LaPt3Ge in P4mm / HISS / elastic constant C33: 236.7 GPa / elastic constant C44: 63.51 GPa / Poisson's ratio (Hill average): 0.317 / longitudinal speed of sound in a polycrystal: 4.059 km/s / transverse speed of sound in a polycrystal: 2.103 km/s / elastic Debye temperature: 262.1 K
BiGaTeO6 in P312 / HSE06 / elastic constant C33: 191.4 GPa / elastic constant C44: 75.77 GPa / Poisson's ratio (Hill average): 0.302 / longitudinal speed of sound in a polycrystal: 5.822 km/s / transverse speed of sound in a polycrystal: 3.102 km/s / elastic Debye temperature: 440.8 K
CdCr<sub>2</sub>TiO<sub>6</sub> in R3, #146 / PBEsol / elastic constant C33: 247.5 GPa / elastic constant C44: 82.73 GPa / largest spin moment on one atom: 2.515 μB / Poisson's ratio (Hill average): 0.328 / longitudinal speed of sound in a polycrystal: 7.280 km/s / transverse speed of sound in a polycrystal: 3.687 km/s
SrMg2P2O8 in P-3 / PBEsol / elastic constant C33: 117.2 GPa / elastic constant C44: 25.51 GPa / Poisson's ratio (Hill average): 0.345 / longitudinal speed of sound in a polycrystal: 6.346 km/s / transverse speed of sound in a polycrystal: 3.086 km/s / elastic Debye temperature: 425.2 K
Ba<sub>2</sub>CoLiN in P4/mmm, #123, lattice fixed to that of Ba<sub>2</sub>CoAgN / PBEsol / elastic constant C33: 237.6 GPa / elastic constant C44: 18.72 GPa / largest spin moment on one atom: 0.000 μB / Poisson's ratio (Hill average): 0.283 / longitudinal speed of sound in a polycrystal: 4.210 km/s / transverse speed of sound in a polycrystal: 2.317 km/s
HfFePtSi<sub>2</sub> in I-4m2, #119, lattice fixed to that of HfFeNiSi<sub>2</sub> / PBEsol / elastic constant C33: 503.2 GPa / elastic constant C44: 121.7 GPa / Poisson's ratio (Hill average): 0.317 / longitudinal speed of sound in a polycrystal: 6.187 km/s / transverse speed of sound in a polycrystal: 3.200 km/s / elastic Debye temperature: 451.9 K
MoPd<sub>7</sub> in P-6m2, #187 / r2SCAN / elastic constant C33: 346.0 GPa / elastic constant C44: 45.82 GPa / Poisson's ratio (Hill average): 0.362 / longitudinal speed of sound in a polycrystal: 4.964 km/s / transverse speed of sound in a polycrystal: 2.309 km/s / elastic Debye temperature: 314.8 K
WMo<sub>2</sub>TaSe<sub>8</sub> in P3m1, #156 / r²SCAN+D3(BJ) / elastic constant C33: 53.52 GPa / elastic constant C44: 14.69 GPa / Poisson's ratio (Hill average): 0.230
Na<sub>2</sub>Li<sub>2</sub>CaBi<sub>2</sub> in R-3m, #166 / vdW-DF-C09 / elastic constant C33: 43.86 GPa / elastic constant C44: 17.26 GPa / Poisson's ratio (Hill average): 0.204 / longitudinal speed of sound in a polycrystal: 3.309 km/s / transverse speed of sound in a polycrystal: 2.019 km/s / elastic Debye temperature: 223.5 K
Mg<sub>2</sub>SSe in P3m1, #156 / r2SCAN / elastic constant C33: 83.60 GPa / elastic constant C44: 17.75 GPa / Poisson's ratio (Hill average): 0.344 / longitudinal speed of sound in a polycrystal: 5.442 km/s / transverse speed of sound in a polycrystal: 2.657 km/s / elastic Debye temperature: 306.6 K
Mg<sub>3</sub>CoAu<sub>2</sub> in P4/mmm, #123 / PBEsol / elastic constant C33: 115.0 GPa / elastic constant C44: 65.41 GPa / Poisson's ratio (Hill average): 0.320 / longitudinal speed of sound in a polycrystal: 4.071 km/s / transverse speed of sound in a polycrystal: 2.095 km/s / elastic Debye temperature: 277.8 K
Ru2MoCrN4 in P-6m2 / PBEsol / elastic constant C33: 677.1 GPa / elastic constant C44: 37.16 GPa / Poisson's ratio (Hill average): 0.375
Li<sub>3</sub>MoO<sub>3</sub>H<sub>3</sub> in R3, #146 / PBEsol / elastic constant C33: 69.32 GPa / elastic constant C44: 16.41 GPa / Poisson's ratio (Hill average): 0.288 / longitudinal speed of sound in a polycrystal: 5.329 km/s / transverse speed of sound in a polycrystal: 2.909 km/s / elastic Debye temperature: 451.5 K
YAu3B2 in P6/mmm / PBEsol / elastic constant C33: 241.8 GPa / elastic constant C44: 71.05 GPa / Poisson's ratio (Hill average): 0.357 / longitudinal speed of sound in a polycrystal: 4.286 km/s / transverse speed of sound in a polycrystal: 2.022 km/s / elastic Debye temperature: 273.9 K
W3TiC2Ge2 in P3m1 / PBEsol / elastic constant C33: 319.4 GPa / elastic constant C44: 148.3 GPa / Poisson's ratio (Hill average): 0.311 / longitudinal speed of sound in a polycrystal: 5.408 km/s / transverse speed of sound in a polycrystal: 2.833 km/s / elastic Debye temperature: 400.5 K
ScCo<sub>2</sub>Ga<sub>4</sub> in R-3m, #166 / PBEsol / elastic constant C33: 194.9 GPa / elastic constant C44: 45.78 GPa / Poisson's ratio (Hill average): 0.335 / longitudinal speed of sound in a polycrystal: 5.177 km/s / transverse speed of sound in a polycrystal: 2.581 km/s / elastic Debye temperature: 355.2 K
PdGe in Cmcm / PBEsol / elastic constant C33: 223.8 GPa / elastic constant C44: 70.59 GPa / Poisson's ratio (Hill average): 0.404 / longitudinal speed of sound in a polycrystal: 4.518 km/s / transverse speed of sound in a polycrystal: 1.817 km/s / elastic Debye temperature: 240.3 K; vs experiment: PdGe (orthorhombic MnP-type, Pnma): Debye temperature = 299 K (ceramic, calorimetric, low-temperature specific heat fit below 6 K)
HfTaGe in I4/mmm, #139 / r2SCAN / elastic constant C33: 334.8 GPa / elastic constant C44: 83.80 GPa / Poisson's ratio (Hill average): 0.301
AlB2-type YB<sub>2</sub> / PBEsol / elastic constant C33: 350.8 GPa / elastic constant C44: 171.7 GPa / Poisson's ratio (Hill average): 0.145 / longitudinal speed of sound in a polycrystal: 8.663 km/s / transverse speed of sound in a polycrystal: 5.584 km/s / elastic Debye temperature: 801.0 K
Zr<sub>6</sub>SiAs<sub>2</sub> in P-62m, #189, lattice fixed to that of Zr<sub>6</sub>SiSb<sub>2</sub> / r2SCAN / elastic constant C33: 166.1 GPa / elastic constant C44: 62.90 GPa / Poisson's ratio (Hill average): 0.229 / longitudinal speed of sound in a polycrystal: 5.221 km/s / transverse speed of sound in a polycrystal: 3.095 km/s / elastic Debye temperature: 365.6 K
tetragonal perovskite BaZrS<sub>3</sub> / HSE06 / elastic constant C33: 158.8 GPa / elastic constant C44: 25.26 GPa / Poisson's ratio (Hill average): 0.298 / longitudinal speed of sound in a polycrystal: 5.332 km/s / transverse speed of sound in a polycrystal: 2.862 km/s / elastic Debye temperature: 326.3 K
TaNi<sub>6</sub>Sb in P4/mmm, #123 / r2SCAN / elastic constant C33: 276.0 GPa / elastic constant C44: 84.41 GPa / Poisson's ratio (Hill average): 0.325 / longitudinal speed of sound in a polycrystal: 5.339 km/s / transverse speed of sound in a polycrystal: 2.716 km/s / elastic Debye temperature: 392.3 K
TaCr<sub>7</sub> in I4/mmm, #139, at a pressure of 6 GPa / HSE06 / elastic constant C33: 552.4 GPa / elastic constant C44: 98.41 GPa / Poisson's ratio (Hill average): 0.311 / longitudinal speed of sound in a polycrystal: 6.980 km/s / transverse speed of sound in a polycrystal: 3.657 km/s / elastic Debye temperature: 535.7 K
Ni2AuIn2 in P3m1 / r2SCAN / elastic constant C33: 250.8 GPa / elastic constant C44: 34.74 GPa / Poisson's ratio (Hill average): 0.345 / longitudinal speed of sound in a polycrystal: 4.105 km/s / transverse speed of sound in a polycrystal: 1.995 km/s / elastic Debye temperature: 260.4 K
Nb<sub>4</sub>W<sub>2</sub>AgCu in R-3m, #166 / r2SCAN / elastic constant C33: 282.4 GPa / elastic constant C44: 40.49 GPa / Poisson's ratio (Hill average): 0.393 / longitudinal speed of sound in a polycrystal: 4.816 km/s / transverse speed of sound in a polycrystal: 2.022 km/s / elastic Debye temperature: 266.0 K
Bi2SSe2 in R3m / r²SCAN+D3(BJ) / elastic constant C33: 36.75 GPa / elastic constant C44: 18.72 GPa / Poisson's ratio (Hill average): 0.248
MgCdBe2Se4 in P3m1 / HSE06 / elastic constant C33: 144.5 GPa / elastic constant C44: 15.21 GPa / Poisson's ratio (Hill average): 0.332 / longitudinal speed of sound in a polycrystal: 4.530 km/s / transverse speed of sound in a polycrystal: 2.270 km/s / elastic Debye temperature: 270.4 K
Ni<sub>5</sub>GaP in P4/mmm, #123, lattice fixed to that of Pd<sub>5</sub>GaP / HSE06 / elastic constant C33: 65.97 GPa / elastic constant C44: 28.33 GPa / Poisson's ratio (Hill average): 0.107 / longitudinal speed of sound in a polycrystal: 3.420 km/s / transverse speed of sound in a polycrystal: 2.269 km/s / elastic Debye temperature: 301.7 K
Mg<sub>2</sub>SrUO<sub>6</sub> in R-3, #148 / PBEsol+U+D4 / elastic constant C33: 236.1 GPa / elastic constant C44: 44.84 GPa / Poisson's ratio (Hill average): 0.308 / longitudinal speed of sound in a polycrystal: 5.930 km/s / transverse speed of sound in a polycrystal: 3.121 km/s / elastic Debye temperature: 434.1 K
MnCN<sub>2</sub> in P6<sub>3</sub>/mmc, #194 / r2SCAN (remark: not the ground state) / elastic constant C33: 341.9 GPa / elastic constant C44: 10.68 GPa / largest spin moment on one atom: 4.413 μB / Poisson's ratio (Hill average): 0.372
La<sub>2</sub>Ru<sub>3</sub>CoGa<sub>4</sub> in P-4m2, #115 / r2SCAN / elastic constant C33: 142.9 GPa / elastic constant C44: 16.39 GPa / Poisson's ratio (Hill average): 0.377 / longitudinal speed of sound in a polycrystal: 4.255 km/s / transverse speed of sound in a polycrystal: 1.890 km/s / elastic Debye temperature: 240.4 K
Sn<sub>2</sub>PtS<sub>6</sub> in P-3m1, #164 / rev-vdW-DF2 / elastic constant C33: 27.71 GPa / elastic constant C44: 12.87 GPa / Poisson's ratio (Hill average): 0.240 / hole mass (harmonic mean over directions): 1.799 m_e